Calculated properties

Formula  Space group  System  lab value  Functional  Remark  Result
orthorhombic W5Mo  Cmmm, orthorhombic  Ta dopant on a W site (TaW) (site 2 of 3), 5% Ta  -  PBE  -  a-axis lattice constant 3.184 Å; unit-cell parameter b 4.505 Å; cell length c 13.53 Å; average distance from the impurity site to the 8 nearest atoms 2.772 Å; change in average atomic volume 0.418 %
rhombohedral LaY4N5  R-3m, rhombohedral  O dopant on a N site (ON) (site 2 of 3), 1 in 15  -  PBE  -  a-axis lattice constant 3.511 Å; cell length c 43.34 Å; average distance from the impurity site to the 6 nearest atoms 2.513 Å; change in average atomic volume -0.474 %
Na3SbSeS3  R3m  Mo substituting for Sb, 1 in 4  -  r²SCAN  -  a-axis lattice constant 10.02 Å; cell length c 6.565 Å; average distance from the impurity site to the 4 nearest atoms 2.278 Å; change in average atomic volume -1.107 %
trigonal HfZrSnSe6  P3m1, trigonal  -  -  r2SCAN+D3(BJ)  -  a-axis lattice constant 3.785 Å; cell length c 18.61 Å
HfSn3S2Se6  P3m1  I substituting for Se (site 3 of 6), 1 in 18  -  PBE+D3(BJ)  -  a-axis lattice constant 3.776 Å; cell length c 24.18 Å; average distance from the impurity site to the 3 nearest atoms 3.001 Å; change in average atomic volume 1.325 %
Cd3HgS2Se2  Cm  -  -  PBE  -  a-axis lattice constant 15.89 Å; unit-cell parameter b 4.305 Å; cell length c 7.454 Å; crystallographic density Dx 5.602 g/cm3; ⟨dNN⟩ 2.613 Å; β (conventional cell) 117.9 degrees
cubic HfAl2  Fd-3m, cubic  Au dopant on an Al site (AuAl), 6.25% Au  -  r²SCAN  -  a-axis lattice constant 7.428 Å; average distance from the impurity site to the 6 nearest atoms 2.596 Å; change in average atomic volume 0.118 %
monoclinic TiSn2Se6  C2/m, monoclinic  -  -  PBE+D3(BJ)  -  a-axis lattice constant 13.41 Å; unit-cell parameter b 3.733 Å; cell length c 8.766 Å; crystallographic density Dx 5.854 g/cm3; ⟨dNN⟩ 2.638 Å; β (conventional cell) 101.1 degrees
monoclinic LiBO2  -  N dopant on an O site (NO) (4-fold site), 1 in 16  -  r²SCAN  -  a-axis lattice constant 5.839 Å; unit-cell parameter b 4.358 Å; cell length c 6.449 Å; average distance from the dopant site to its nearest neighbor 1.387 Å; change in average atomic volume 1.787 %
rosiaite (PbSb2O6)  -  -  a = 5.3, c = 5.37 Å (PbSb2O6 type)  r²SCAN  -  a-axis lattice constant 5.318 Å; cell length c 5.406 Å
hexagonal ZrWN2  P-6, hexagonal  Ti dopant on a Zr site (TiZr) (6-fold site), 11.1% Ti  -  PBE  -  a-axis lattice constant 5.272 Å; cell length c 5.849 Å; average distance from the impurity site to the 6 nearest atoms 2.187 Å; change in average atomic volume -1.180 %
orthorhombic CdO  Cmc21, orthorhombic  In dopant on a Cd site (InCd), under +1% of biaxial strain in the (11-20) plane, 25% In  -  PBEsol  doubtful  a-axis lattice constant 3.607 Å
W2Re  -  (001) film, about 13 Å thick ({110} on the underlying cubic axes)  -  LDA  -  a-axis lattice constant 3.108 Å; unit-cell parameter b 4.413 Å; ⟨dNN⟩ 2.638 Å; out-of-plane distance between the outermost atoms 10.81 Å
monoclinic SnGeS3  P21/c, monoclinic  -  b = 10.22, c = 6.873 Å (on the paper's own axes), density 3.879 g/cm³ (monoclinic, calculated from X-ray cell)  rev-vdW-DF2  -  a-axis lattice constant 7.241 Å; unit-cell parameter b 10.11 Å; cell length c 6.902 Å; crystallographic density Dx 3.916 g/cm3; ⟨dNN⟩ 2.324 Å; β (conventional cell) 105.1 degrees
monoclinic ordered Mg0.8Zn0.2O  C2/m, monoclinic  -  -  r²SCAN  -  a-axis lattice constant 9.875 Å; unit-cell parameter b 2.981 Å; cell length c 7.293 Å
Cd3HgS3Se  P3m1  -  -  PBEsol  -  a-axis lattice constant 4.184 Å; cell length c 13.63 Å
tetragonal LiBSiO4  I-4, tetragonal  -  a = 4.399, c = 6.837 Å  r²SCAN  -  a-axis lattice constant 4.391 Å; cell length c 6.829 Å
BaSrZrTiO6  I-4  -  -  PBEsol  -  a-axis lattice constant 5.700 Å; cell length c 8.117 Å; crystallographic density Dx 5.794 g/cm3; ⟨dNN⟩ 2.130 Å; smallest interatomic separation 1.968 Å
SrB6  Pm-3m  -  a = 4.195 Å, density 3.39 g/cm³  r²SCAN  -  a-axis lattice constant 4.191 Å; crystallographic density Dx 3.441 g/cm3; ⟨dNN⟩ 1.901 Å; smallest interatomic separation 1.703 Å
CdHgPCl  R3m  -  -  PBE+D3(BJ)  -  a-axis lattice constant 4.305 Å; cell length c 20.99 Å; crystallographic density Dx 5.609 g/cm3; ⟨dNN⟩ 2.547 Å; average interlayer spacing 6.998 Å
TiS3  P21/m  Cl substituting for S (site 3 of 3), under +0.75% of biaxial strain in the (001) plane, 8.33% Cl  -  PBE+D3(BJ)  -  a-axis lattice constant 4.934 Å; unit-cell parameter b 3.400 Å; cell length c 8.588 Å; average distance from the dopant site to its nearest neighbor 2.533 Å; change in average atomic volume -0.526 %
monoclinic ordered In0.5Ga0.5Sb  Cm, monoclinic  -  -  PBEsol  -  a-axis lattice constant 6.311 Å; unit-cell parameter b 5.724 Å; cell length c 6.266 Å; crystallographic density Dx 7.170 g/cm3; ⟨dNN⟩ 2.843 Å; β (conventional cell) 118.8 degrees
Al2Cu  P2/m  -  Al2Cu (I4/mcm): density 4.35 g/cm³  PBEsol  -  a-axis lattice constant 4.714 Å; unit-cell parameter b 2.747 Å; cell length c 6.562 Å; crystallographic density Dx 4.597 g/cm3; ⟨dNN⟩ 2.595 Å; β (conventional cell) 92.63 degrees
trigonal GaInAsSb  P3m1, trigonal  -  -  PBEsol  -  a-axis lattice constant 4.298 Å; cell length c 7.084 Å; crystallographic density Dx 5.586 g/cm3; ⟨dNN⟩ 2.557 Å; smallest interatomic separation 2.476 Å